DFT results

GGA-PBE predicts that orthorhombic BaHf2O6Sr [#65] (remark: doubtful) has a hole effective mass (harmonic mean over directions) of 1.262 mₑ.
revPBE gives Cu [Fm-3m] an average volume per atom of 12.3 Å³/atom. In the lab, it shows a volume of 11.81 Å³/atom (diffraction).